DFT results

* trigonal Mo4SSe3Te4 (space group P3m1, #156), Te(Se)^0 defect (site 2 of 3), 48-site supercell: r2SCAN+rVV10 calculated maximum bandgap in the neighbourhood of the Fermi energy 0.241 eV, calculated E_LUMO − E_HOMO 0.241 eV
* chalcopyrite CuTlSe2(110) slab, film 4.1 angstroms in thickness: PBE+D3(BJ) (remark: doubtful: it includes the strain energy of another functional's geometry) surface energy per unit area 0.4 J/m^2
* rhombohedral NbSiC2(11-20) slab (space group R3m, #160), film 4.8 angstroms in thickness: optB88-vdW average DOS within approximately ±0.2 eV of the Fermi level 0.265 states/eV per atom
* trigonal AuCuSn2(10-10) slab (space group P-3m1, #164), film 7.3 angstroms in thickness: DFT (PBEsol) average nearest-neighbor distance 2.629 Å, geometric slab thickness excluding atomic radii 5.600 Å, minimum interatomic distance 2.616 Å
* Zr3NbC4 (space group R-3m), (11-20) surface, 8.2 Å film: SevenNet-0 (machine-learned potential) surface energy per unit area 3.0 J/m^2
* ScGaAl2P4 (space group P4/mmm), (110) surface, 7.7 Å film: WC workfunction 4.6 eV
* rhombohedral K2ClBr(10-10) slab (space group R-3m, #166), film 3.8 angstroms in thickness: DFT-LDA surface energy per unit area 0.3 J/m^2
* rhombohedral TaNb5Fe7 (space group R3m, #160): DFT (PBEsol) heat of formation -0.2 eV/atom
* tetragonal V5S4(110) slab (space group I4/m, #87), film 6.3 angstroms in thickness: DFT (PBEsol) surface energy per unit area 1.1 J/m^2
* trigonal GaAlPSb(11-20) slab (space group P3m1, #156), film 12.3 angstroms in thickness: DFT (PBEsol) ionization energy 4.7 eV
* orthorhombic YC2 (yttrium dicarbide) (space group Immm, #71), Hf(Y) defect, (100)-oriented, in-plane biaxial strain of +1%, 1 of 8 sites doped: PET-OMat-S (machine-learned potential) substitution energy 1.3 eV
* orthorhombic Mo2Pt3Pd(110) slab (space group Pmm2, #25), film 6.7 angstroms in thickness: EAM (force field) surface energy per unit area 1.9 J/m^2
* In2AlSb3 (space group I-4m2), (100) surface, 6.9 Å film: MACE-MPA-0 (machine-learned potential) surface energy per unit area 0.4 J/m^2
* zircon-type BNbO4(110) slab, film 8.8 angstroms in thickness: HSE06@PBE calculated band-gap energy 4.8 eV
* magnesite (MgCO3) (space group R-3c), neutral O vacancy, 40-atom cell, from the pure elements: DFT (r2SCAN) defect formation enthalpy ΔHf 5.3 eV
* orthorhombic Si2CN4 (space group Aea2, #41), V(Si)^0 defect, 28-site supercell: DFT (PBE) total spin moment per cell 4.001 Bohr magnetons
* cubic MgO (magnesium oxide) (space group Fm-3m, #225), Bi(Mg) defect, on 1 of 16 sublattice sites: DFT (PBEsol) unit-cell parameter a 4.320 Å, mean distance between the dopant and its 6 nearest neighbours 2.340 Å, per-atom volume change ΔV/V0 8.092 %
* zinc-blende indium antimonide(110) slab (space group F-43m, #216), film 13.8 angstroms in thickness: DFT (r2SCAN) calculated band-gap energy 0.8 eV [experiment: bulk InSb (zincblende, F-43m): band gap = 0.18 eV (298 K)]
* rhombohedral HfTa3C4 (space group R-3m, #166), H(i)^0 defect, 32-atom supercell at +3% equibiaxial strain parallel to (111), pure elements as reservoirs: MACE-MPA-0 (machine-learned potential) defect formation enthalpy ΔHf 1.1 eV
* monoclinic ScInAlN3 (space group Cc, #9): DFT (PBE) bulk modulus K 148 GPa
* GeSb2S2Te2 (space group R3m), sheet, 2 layers: rSCAN (remark: doubtful) electron affinity χ 4.0 eV
* HfZrO4 (space group Cmmm): HSE06@PBE calculated maximum bandgap in the neighbourhood of the Fermi energy 5.638 eV, calculated E_LUMO − E_HOMO 5.638 eV
* Ag3Cd (space group P63/mmc), (0001) surface, 7.1 Å film: DFT (PBEsol) surface energy per unit area 0.9 J/m^2
* monoclinic MgGeO3 (magnesium metagermanate) (space group C2/m, #12): DFT (PBE) cell volume per atom 11 Å^3/atom [experiment: MgGeO3 (C2/c): volume = 10.88 Å³/atom (293 K, diffraction)]